{"compound": "SrSb", "space_group": "P6̄2m, hexagonal", "method": "PBEsol", "remark": "doubtful: the k-mesh, or the interpolation on it, may be too coarse", "elastic stiffness c13 [GPa]": 19.07, "elastic stiffness c33 [GPa]": 57.09}
{"compound": "AlRu", "space_group": "P63/mmc", "method": "r2SCAN", "elastic stiffness c13 [GPa]": 157.6, "elastic stiffness c33 [GPa]": 369.2, "elastic stiffness c44 [GPa]": 124.8, "Poisson's ratio from the Hill-averaged bulk and shear moduli": 0.274, "isotropic aggregate VP [km s⁻¹]": 6.792, "vt (polycrystal) [km s⁻¹]": 3.788, "experimental value": "AlRu (Pm-3m): Poisson's ratio = 0.28 (polycrystal, experimental column of Table 8)"}
{"compound": "TiVC", "space_group": "R3m, rhombohedral", "method": "PBEsol", "elastic stiffness c13 [GPa]": 122.5, "elastic stiffness c33 [GPa]": 260.1, "elastic stiffness c44 [GPa]": 19.75, "ħω_p (directional average) [eV]": 4.286, "Drude plasma frequency for light polarized in the basal plane [eV]": 4.138, "ωp ∥ c [eV]": 4.568}
{"compound": "AgCuGe₂", "space_group": "P3̄m1, trigonal", "method": "PBEsol", "elastic stiffness c13 [GPa]": 64.18, "elastic stiffness c33 [GPa]": 159.6, "elastic stiffness c44 [GPa]": 33.97, "ħω_p (directional average) [eV]": 7.582, "Drude plasma frequency for light polarized in the basal plane [eV]": 8.194, "ωp ∥ c [eV]": 6.176}
{"compound": "RhIrAl₂", "space_group": "P4/mmm, tetragonal", "method": "PBEsol", "elastic stiffness c13 [GPa]": 180.4, "elastic stiffness c33 [GPa]": 327.9, "elastic stiffness c44 [GPa]": 129.4, "Poisson's ratio from the Hill-averaged bulk and shear moduli": 0.300, "isotropic aggregate VP [km s⁻¹]": 5.828, "vt (polycrystal) [km s⁻¹]": 3.112}
{"compound": "TiNbAl₂", "space_group": "I4/mmm, tetragonal", "method": "PBEsol", "elastic stiffness c13 [GPa]": 108.8, "elastic stiffness c33 [GPa]": 193.1, "elastic stiffness c44 [GPa]": 122.4, "ħω_p (directional average) [eV]": 4.733, "Drude plasma frequency for light polarized in the basal plane [eV]": 4.532, "ωp ∥ c [eV]": 5.112}
{"compound": "yttrium thiophosphate", "space_group": "I4̄, tetragonal", "method": "PBEsol", "elastic stiffness c13 [GPa]": 20.15, "elastic stiffness c33 [GPa]": 36.31, "elastic stiffness c44 [GPa]": 17.93, "Poisson's ratio from the Hill-averaged bulk and shear moduli": 0.264, "isotropic aggregate VP [km s⁻¹]": 4.128, "vt (polycrystal) [km s⁻¹]": 2.338}
{"compound": "HfZrN₂", "space_group": "P4/mmm, tetragonal", "method": "PBEsol", "elastic stiffness c13 [GPa]": 113.6, "elastic stiffness c33 [GPa]": 613.2, "elastic stiffness c44 [GPa]": 121.7, "ħω_p (directional average) [eV]": 9.088, "Drude plasma frequency for light polarized in the basal plane [eV]": 9.075, "ωp ∥ c [eV]": 9.113}
{"compound": "rutile SnO2", "space_group": "P42/mnm", "method": "PBEsol", "elastic stiffness c13 [GPa]": 144.1, "elastic stiffness c33 [GPa]": 405.9, "elastic stiffness c44 [GPa]": 89.62, "Poisson's ratio from the Hill-averaged bulk and shear moduli": 0.301, "experimental value": "C13 = 155.5 GPa (single crystal), C33 = 449.6 GPa (single crystal), C44 = 103.1 GPa (single crystal, 300 K), Poisson's ratio = 0.29 (single crystal, Voigt-Reuss-Hill average of ultrasonic elastic constants)"}
{"compound": "Ga₂AlP₂N", "space_group": "I4̄m2, tetragonal", "method": "LDA", "elastic stiffness c13 [GPa]": 88.91, "elastic stiffness c33 [GPa]": 164.2, "elastic stiffness c44 [GPa]": 69.31, "Poisson's ratio from the Hill-averaged bulk and shear moduli": 0.287, "HV (empirical estimate) [GPa]": 8.676, "isotropic aggregate VP [km s⁻¹]": 6.938}
{"compound": "TiTaAl₂", "space_group": "I4/mmm, tetragonal", "method": "PBEsol", "elastic stiffness c13 [GPa]": 106.4, "elastic stiffness c33 [GPa]": 210.9, "elastic stiffness c44 [GPa]": 127.2, "ħω_p (directional average) [eV]": 4.983, "Drude plasma frequency for light polarized in the basal plane [eV]": 4.902, "ωp ∥ c [eV]": 5.141}
{"compound": "TaMo₂", "space_group": "P3̄m1, trigonal", "method": "r2SCAN", "elastic stiffness c13 [GPa]": 201.6, "elastic stiffness c33 [GPa]": 330.3, "elastic stiffness c44 [GPa]": 119.0, "ħω_p (directional average) [eV]": 7.404, "Drude plasma frequency for light polarized in the basal plane [eV]": 7.256, "ωp ∥ c [eV]": 7.691}
{"compound": "NbAl", "space_group": "I4₁/amd, tetragonal", "method": "PBEsol", "elastic stiffness c13 [GPa]": 100.5, "elastic stiffness c33 [GPa]": 253.1, "elastic stiffness c44 [GPa]": 66.84, "Poisson's ratio from the Hill-averaged bulk and shear moduli": 0.323}
{"compound": "Tl", "space_group": "P63/mmc", "system": "at 2 GPa", "method": "PBEsol", "elastic stiffness c13 [GPa]": 39.67, "elastic stiffness c33 [GPa]": 76.80, "elastic stiffness c44 [GPa]": 11.33, "Poisson's ratio from the Hill-averaged bulk and shear moduli": 0.425, "isotropic aggregate VP [km s⁻¹]": 2.142, "vt (polycrystal) [km s⁻¹]": 0.771, "experimental value": "Tl (P63/mmc) at ambient pressure: Poisson's ratio = 0.45 (polycrystal, 295 K), transverse speed of sound = 480 m/s; Tl (hcp, P63/mmc) at ambient pressure: longitudinal speed of sound = 1630 m/s; Tl (hexagonal, P63/mmc) at ambient pressure: C13 = 29 GPa (single crystal, 298 K, adiabatic); Tl (α-Tl, hcp, P63/mmc) at ambient pressure: C33 = 54.9 GPa, C44 = 7.2 GPa"}
{"compound": "AgCu₂Al", "space_group": "P3̄m1, trigonal", "method": "r2SCAN", "elastic stiffness c13 [GPa]": 84.11, "elastic stiffness c33 [GPa]": 230.0, "elastic stiffness c44 [GPa]": 43.26, "ħω_p (directional average) [eV]": 7.135, "Drude plasma frequency for light polarized in the basal plane [eV]": 7.213, "ωp ∥ c [eV]": 6.976}
{"compound": "MgZnO2", "space_group": "R-3m", "method": "PBEsol", "elastic stiffness c13 [GPa]": 99.42, "elastic stiffness c33 [GPa]": 318.9, "elastic stiffness c44 [GPa]": 70.73, "Poisson's ratio from the Hill-averaged bulk and shear moduli": 0.287, "isotropic aggregate VP [km s⁻¹]": 7.376, "vt (polycrystal) [km s⁻¹]": 4.031}
{"compound": "CuAu-type InGaP₂", "system": "+1% (001) biaxial strain", "method": "PBEsol", "elastic stiffness c13 [GPa]": 54.35, "elastic stiffness c33 [GPa]": 105.5, "elastic stiffness c44 [GPa]": 51.68, "E(ε) − E(0) [meV atom⁻¹]": 1.482, "avg. in-plane stress (+ = tension) [GPa]": 1.055, "Poisson's ratio from the Hill-averaged bulk and shear moduli": 0.265}
{"compound": "Al₃P₂As", "space_group": "I4̄m2, tetragonal", "method": "PBEsol", "elastic stiffness c13 [GPa]": 62.22, "elastic stiffness c33 [GPa]": 120.4, "elastic stiffness c44 [GPa]": 56.62, "Poisson's ratio from the Hill-averaged bulk and shear moduli": 0.274, "HV (empirical estimate) [GPa]": 6.580, "isotropic aggregate VP [km s⁻¹]": 7.025}
{"compound": "wurtzite AlN", "space_group": "P63mc", "method": "PBEsol", "elastic stiffness c13 [GPa]": 106.9, "elastic stiffness c33 [GPa]": 357.5, "elastic stiffness c44 [GPa]": 112.0, "Poisson's ratio from the Hill-averaged bulk and shear moduli": 0.252, "HV (empirical estimate) [GPa]": 18.16, "isotropic aggregate VP [km s⁻¹]": 10.55, "experimental value": "C13 = 99 GPa (wurtzite, 298 K), C33 = 395 GPa (hexagonal, single crystal, 298 K), C44 = 118 GPa (hexagonal, single crystal, 298 K), Poisson's ratio = 0.239 (wurtzite), Vickers hardness = 1200 kgf/mm² (hexagonal), longitudinal speed of sound = 10400 m/s (single crystal, thickness extensional mode)"}
{"compound": "RuNi", "space_group": "R3̄m, rhombohedral", "method": "PBEsol", "elastic stiffness c13 [GPa]": 155.2, "elastic stiffness c33 [GPa]": 510.8, "elastic stiffness c44 [GPa]": 138.6, "Poisson's ratio from the Hill-averaged bulk and shear moduli": 0.285, "isotropic aggregate VP [km s⁻¹]": 6.569, "vt (polycrystal) [km s⁻¹]": 3.603}
{"compound": "AlIn2P2As", "space_group": "I-4m2", "method": "PBEsol", "elastic stiffness c13 [GPa]": 54.04, "elastic stiffness c33 [GPa]": 95.28, "elastic stiffness c44 [GPa]": 43.43, "Poisson's ratio from the Hill-averaged bulk and shear moduli": 0.291, "HV (empirical estimate) [GPa]": 5.053, "isotropic aggregate VP [km s⁻¹]": 5.049}
{"compound": "RhIrAgCu", "space_group": "P3m1, trigonal", "method": "PBEsol", "elastic stiffness c13 [GPa]": 128.4, "elastic stiffness c33 [GPa]": 328.1, "elastic stiffness c44 [GPa]": 51.33, "ħω_p (directional average) [eV]": 5.781, "Drude plasma frequency for light polarized in the basal plane [eV]": 6.012, "ωp ∥ c [eV]": 5.291}
{"compound": "TaVW₂", "space_group": "P4/mmm, tetragonal", "method": "PBEsol", "elastic stiffness c13 [GPa]": 193.5, "elastic stiffness c33 [GPa]": 399.3, "elastic stiffness c44 [GPa]": 73.41, "ħω_p (directional average) [eV]": 7.818, "Drude plasma frequency for light polarized in the basal plane [eV]": 7.802, "ωp ∥ c [eV]": 7.850}
{"compound": "ZrMoC₂", "space_group": "P6̄m2, hexagonal", "method": "PBEsol", "elastic stiffness c13 [GPa]": 163.1, "elastic stiffness c33 [GPa]": 590.5, "elastic stiffness c44 [GPa]": 116.3, "Poisson's ratio from the Hill-averaged bulk and shear moduli": 0.285, "isotropic aggregate VP [km s⁻¹]": 7.905, "vt (polycrystal) [km s⁻¹]": 4.336}
{"compound": "w-BN", "space_group": "P63mc", "system": "at 7.5 GPa", "method": "PBEsol", "elastic stiffness c13 [GPa]": 73.92, "elastic stiffness c33 [GPa]": 1107, "elastic stiffness c44 [GPa]": 341.1, "Poisson's ratio from the Hill-averaged bulk and shear moduli": 0.133, "isotropic aggregate VP [km s⁻¹]": 16.30, "vt (polycrystal) [km s⁻¹]": 10.61, "experimental value": "BN (cubic, F-43m) at ambient pressure: Poisson's ratio = 0.12 (polycrystal, 298 K); BN (wurtzite, P63mc) at ambient pressure: longitudinal speed of sound = 16000 m/s (orientational average, inelastic X-ray scattering), transverse speed of sound = 11450 m/s (orientational average, inelastic X-ray scattering)"}
{"compound": "ZrTaSi2", "space_group": "P4/mmm", "method": "PBEsol", "elastic stiffness c13 [GPa]": 39.43, "elastic stiffness c33 [GPa]": 361.6, "elastic stiffness c44 [GPa]": 27.99, "ħω_p (directional average) [eV]": 4.326, "Drude plasma frequency for light polarized in the basal plane [eV]": 4.336, "ωp ∥ c [eV]": 4.308}
{"compound": "ZrHfC", "space_group": "R3m, rhombohedral", "method": "PBEsol", "elastic stiffness c13 [GPa]": 70.90, "elastic stiffness c33 [GPa]": 227.3, "elastic stiffness c44 [GPa]": 49.97, "ħω_p (directional average) [eV]": 3.956, "Drude plasma frequency for light polarized in the basal plane [eV]": 4.225, "ωp ∥ c [eV]": 3.353}
{"compound": "ScInN2", "space_group": "R3m", "method": "PBEsol", "elastic stiffness c13 [GPa]": 90.28, "elastic stiffness c33 [GPa]": 228.2, "elastic stiffness c44 [GPa]": 35.11, "Poisson's ratio from the Hill-averaged bulk and shear moduli": 0.354, "isotropic aggregate VP [km s⁻¹]": 6.211, "vt (polycrystal) [km s⁻¹]": 2.954}
{"compound": "RuNiAl₂", "space_group": "P4/mmm, tetragonal", "method": "PBEsol", "elastic stiffness c13 [GPa]": 125.9, "elastic stiffness c33 [GPa]": 338.0, "elastic stiffness c44 [GPa]": 115.8, "Poisson's ratio from the Hill-averaged bulk and shear moduli": 0.262, "isotropic aggregate VP [km s⁻¹]": 6.899, "vt (polycrystal) [km s⁻¹]": 3.920}
{"compound": "AlB2-type niobium diboride", "space_group": "P6/mmm, hexagonal", "method": "PBEsol", "elastic stiffness c13 [GPa]": 196.2, "elastic stiffness c33 [GPa]": 461.5, "elastic stiffness c44 [GPa]": 238.9, "ħω_p (directional average) [eV]": 8.502, "Drude plasma frequency for light polarized in the basal plane [eV]": 8.366, "ωp ∥ c [eV]": 8.768}
{"compound": "TaW₂", "space_group": "I4/mmm, tetragonal", "method": "r2SCAN", "elastic stiffness c13 [GPa]": 185.0, "elastic stiffness c33 [GPa]": 443.8, "elastic stiffness c44 [GPa]": 115.5, "ħω_p (directional average) [eV]": 6.611, "Drude plasma frequency for light polarized in the basal plane [eV]": 6.829, "ωp ∥ c [eV]": 6.153}
{"compound": "defect chalcopyrite mercury gallium sulfide", "method": "PBEsol", "elastic stiffness c13 [GPa]": 34.25, "elastic stiffness c33 [GPa]": 60.79, "elastic stiffness c44 [GPa]": 33.22, "Poisson's ratio from the Hill-averaged bulk and shear moduli": 0.266, "isotropic aggregate VP [km s⁻¹]": 3.785, "vt (polycrystal) [km s⁻¹]": 2.139}